Computed values

We ran GW (G0W0 from PBE) on ordered Hf$_{0.25}$Zr$_{0.75}$Se$_2$ in P$\bar{4}$m2, #115 and found that its calculated smallest direct gap is 0.848 eV.

We ran PBE0@PBE on a two-dimensional crystal of ordered In$_{0.5}$Ga$_{0.5}$Se and found that its calculated smallest direct gap is 3.110 eV.

We ran HSE06@PBE on ordered AlTa$_{0.5}$Nb$_{0.5}$O$_4$ in Pnc2, #30 (+1.5% biaxial strain in (100), no Poisson relaxation) and found that its calculated smallest direct gap is 4.955 eV.

We ran GGA-PBEsol on cubic perovskite PbHfO$_3$ and found that its calculated smallest direct gap is 2.352 eV. Experimentally, PbHfO3 (perovskite, Pbam) has a band gap of 3.4 eV (optical measurement).

We ran rSCAN on GeSiO4 in P-421m (+2.4% biaxial strain in the (001) plane) and found that its calculated smallest direct gap is 3.454 eV.

When SnSi$_{11}$ in C2, #5 (at the lattice parameters of GeSi$_{11}$) is calculated with HSE06@PBE, the calculated smallest direct gap is 1.119 eV.

We ran GGA-PBE on C2Si in P3m1 and found that its calculated smallest direct gap is 2.890 eV.

We ran GGA-PBEsol on zinc-blende GaN in F-43m (+3% uniaxial strain along [111], other dimensions held) and found that its calculated smallest direct gap is 1.231 eV. When unstrained GaN (cubic, F-43m) is measured, the band gap is 3.3 eV.

When HgZnSSe in R3m is calculated with GGA-PBEsol, the calculated smallest direct gap is 0.178 eV.

When a two-dimensional crystal of PbO (both in-plane lattice constants changed by -1%) is calculated with LDA, the calculated smallest direct gap is 2.818 eV.

We ran SCC-DFTB (tight binding) on lonsdaleite Si and found that its calculated smallest direct gap is 1.256 eV. In experiments on Si (phase not stated), the smallest direct gap is 3.4 eV (4.2 K, at Γ point).

We ran LDA on ordered In$_{0.5}$Sc$_{0.25}$Al$_{0.25}$N in Pm, #6 (+3% biaxial strain in (100), no Poisson relaxation) and found that its calculated smallest direct gap is 0.995 eV.

When InGaO3 in P63/mmc is calculated with GGA-PBE, the calculated smallest direct gap is 1.522 eV. In the lab, InGaO3 (β-Ga2O3 type, C2/m) shows a band gap of 3.3 eV (approximate).

When Al3B5N8 in Pmm2 is calculated with LDA, the calculated smallest direct gap is 2.572 eV.

When ordered AlP$_{0.5}$As$_{0.5}$ in R3m, #160 (biaxially strained by -1% in the (0001) plane) is calculated with PBE0@PBE, the calculated smallest direct gap is 3.612 eV.

We ran GGA-PBE on ordered Mg$_{0.25}$Cd$_{0.25}$Zn$_{0.5}$O in P3m1, #156 (+2.25% biaxial strain in (0001), no Poisson relaxation) and found that its calculated smallest direct gap is 0.236 eV.

We ran GFN1-xTB (tight binding) on a two-dimensional crystal of Zr$_3$SnS$_8$ and found that its calculated smallest direct gap is 0.530 eV.

We ran r²SCAN on ordered Mg$_{0.4}$Zn$_{0.6}$Se$_{0.4}$Te$_{0.6}$ in R3m, #160 and found that its calculated smallest direct gap is 1.202 eV.

We ran GLLB-SC on YGe2SbTe5 in P3m1 (at 4 GPa) and found that its calculated smallest direct gap is 0.529 eV.

We ran GGA-PBEsol on cubic PbTiO3 in Pm-3m and found that its calculated smallest direct gap is 1.559 eV.

When AlB$_5$N$_6$ in Amm2, #38 (at 8 GPa) is calculated with HSE06, the calculated smallest direct gap is 3.786 eV.

We ran MS2 on phenacite-type Ge$_3$N$_4$ and found that its calculated smallest direct gap is 2.430 eV.

We ran HSE06 on YSc$_2$N$_3$ in Immm, #71 and found that its calculated smallest direct gap is 1.535 eV.

We ran mBJ on Hf$_2$ZrSiO$_8$ in I$\bar{4}$m2, #119 and found that its calculated smallest direct gap is 5.805 eV.